Computed values

## ordered Mg<sub>0.5</sub>Zn<sub>0.5</sub>Se<sub>0.75</sub>Te<sub>0.25</sub> (Cm), (0 1 0) surface, slab thickness = 4.2 Å
MS1 results
remark: doubtful: it includes the strain energy of another functional's geometry
surface energy: 0.31 J/m2

## tetragonal scheelite bismuth vanadate, Ni-for-vanadium substitution, substitution level 1/4
HSE results
remark: doubtful: the cells may differ in a second way, such as a distortion that only some of them made, so their differences needn't come from the stated change
substitution energy: 9.93 eV

## IrPt<sub>2</sub>Al<sub>3</sub> (I4/mmm)
HSE results
density of states within about 0.4 eV of the Fermi level: 0.172 states/eV per atom

## BaCaZnTe<sub>3</sub> (Cmcm), neutral missing Te atom (6-fold site), 36-atom supercell
GGA-PBEsol results
theoretical widest gap near the Fermi level: 1.208 eV
theoretical gap between filled and empty levels: 1.208 eV

## magnesium tin nitride (MgSnN<sub>2</sub>) (I-42d), Ga-for-Sn substitution, substitution level 1/8
HSE results
theoretical widest gap near the Fermi level: 1.853 eV
theoretical gap between filled and empty levels: 0.000 eV
largest spin moment on one atom: 0.164 μB
measured: undoped MgSnN2 (alloy, Fm-3m): band gap 2.3 eV

## NiCuAl<sub>2</sub> (Fm-3m), (1 1 0) surface, slab thickness = 10.3 Å
r2SCAN+rVV10 results
remark: doubtful
density of states within about 0.2 eV of the Fermi level: 0.329 states/eV per atom

## SrInAlTe<sub>4</sub>, (100) slab, ~12 Å thick, indexed on the ordered crystal's axes, outermost Te replaced by S
HISS results
electron affinity: 3.84 eV

## BaHgAsF (P4/nmm), (1 0 0) surface, slab thickness = 8.9 Å
PBEsol+D3(BJ) results
electron affinity: 2.42 eV

## BaIr2B2 (I4/mmm), (101) surface, 7.4 Å film
r²SCAN results
surface energy: 1.44 J/m2

## SnGe2Si3N8 (R3m), neutral Si vacancy, 28-atom cell
r²SCAN results
mean outward shift of the defect site's first shell of neighbours: 0.191 Å
largest shift of a host atom: 0.286 Å

## Hf<sub>2</sub>TlC MAX phase, (10-10) surface, slab thickness = 5.7 Å
HSE results
density of states within about 0.2 eV of the Fermi level: 0.541 states/eV per atom

## Hf2Ti2Ni4Si3Ge (Cm)
HSE results
density: 7.773 g/cm³
mean distance to the nearest neighbour: 2.404 Å
lattice constant a: 13.28 Å
lattice constant b: 3.991 Å
lattice constant c: 6.911 Å
β of the conventional cell: 99.99 °

## Ga3AlP2Sb2 (Pm), neutral Sb vacancy (next to 1 Al and 3 Ga), 32-atom cell
r²SCAN results
mean outward shift of the defect site's first shell of neighbours: -0.253 Å
largest shift of a host atom: 0.650 Å

## HfZrSn (P4/nmm), (0 0 1) surface, slab thickness = 7.9 Å
r²SCAN results
surface energy: 1.12 J/m2

## Rh<sub>3</sub>Pd (P4/mmm)
mBEEF results
density of states within about 0.4 eV of the Fermi level: 1.372 states/eV per atom

## TaMo<sub>3</sub>S<sub>4</sub>Se<sub>4</sub>, N-for-S substitution (site 2 of 4) in a sheet, substitution level 1/12
GGA-PBEsol results
density of states within about 0.4 eV of the Fermi level: 0.328 states/eV per atom

## Sc2Rh5ZnB2 (P4/mbm), N substituting for B, 1 in 8
r²SCAN results
lattice constant a: 9.226 Å
lattice constant c: 3.069 Å
mean distance from the doped site to its 6 nearest neighbours: 2.190 Å
change in volume per atom: -0.066 %

## Pd<sub>5</sub>Zn<sub>4</sub>Al (P4/mmm), (1 1 0) surface, slab thickness = 6.6 Å
GGA-PBEsol results
density of states within about 0.2 eV of the Fermi level: 0.299 states/eV per atom

## MnCo2Ga8 (Cmmm), (110) surface, 6.4 Å film
r²SCAN results
density of states within about 0.2 eV of the Fermi level: 0.438 states/eV per atom
spin polarisation near the Fermi level: -11.60 %
largest spin moment on one atom: 2.964 μB

## Mg<sub>5</sub>HfAu<sub>6</sub> (C2/m), (1 0 0) surface, slab thickness = 7.0 Å
DFT-LDA results
theoretical band gap: 0.00 eV

## YSeO<sub>3</sub>F (P2<sub>1</sub>/c), (0 0 1) surface, slab thickness = 7.0 Å
DFT-LDA results
remark: doubtful: it includes the strain energy of another functional's geometry
surface energy: 0.80 J/m2

## UCu<sub>5</sub> (F-43m), neutral missing Cu atom (16-fold site), 24-atom supercell
PBEsol+SOC results
remark: doubtful
density of states within about 0.4 eV of the Fermi level: 1.226 states/eV per atom
largest spin moment on one atom: 1.147 μB
largest orbital moment on one atom, in size: 2.388 μB

## HfTiSi2O8 (Pm), N substituting for O (site 8 of 8), 1 in 32
GGA-PBEsol results
remark: doubtful
theoretical widest gap near the Fermi level: 0.938 eV

## V4W5 (I4/mmm), (100) surface, 9.2 Å film
PBEsol+DMFT results
largest lasting moment of a d shell in the paramagnet: 1.347 μB
largest instantaneous moment of a d shell: 2.298 μB
mass enhancement of the quasiparticles: 1.813

## CaAu<sub>6</sub>Zn<sub>6</sub> (C2/m), neutral missing Zn atom (site 2 of 2), pure-element reservoirs, 26-atom supercell
DFT-LDA results
remark: doubtful: it includes the strain energy of another functional's geometry
defect formation energy: 1.89 eV

## CuAl<sub>3</sub> (I4/mmm), Hg-for-Al substitution (site 1 of 2), substitution level 1/24
GGA-PBEsol results
substitution energy: 0.31 eV

## Ba4CuAgAu8Sb6 (I-42m)
r²SCAN results
energy of mixing from Ba2AgAu4Sb3 and Ba2CuAu4Sb3 in the P-4m2 structure: -2.857 meV/atom

## Sc<sub>4</sub>S (R-3m)
r²SCAN results
density of states within about 0.2 eV of the Fermi level: 1.237 states/eV per atom

## Nb<sub>3</sub>S<sub>4</sub> (P6<sub>3</sub>/m), Zn-for-Nb substitution, substitution level 1/12
r²SCAN results
lattice constant a: 9.625 Å
lattice constant c: 3.426 Å
mean distance from the doped site to its 8 nearest neighbours: 2.714 Å
change in volume per atom: 1.465 %

## AcFBrI, neutral missing Ac atom in a sheet, pure-element reservoirs, 36-atom supercell
r²SCAN results
defect formation energy: 11.09 eV

## KMgCuS2 (P2/c), neutral Mg vacancy, 40-atom cell
r2SCAN+D3(BJ) results
net spin moment of the cell: 2 μB
largest spin moment on one atom: 0.298 μB

## Ti<sub>9</sub>ZnIn<sub>2</sub> (P4/mmm), neutral missing Ti atom (site 2 of 4), 24-atom supercell
HSEsol results
density of states within about 0.4 eV of the Fermi level: 0.883 states/eV per atom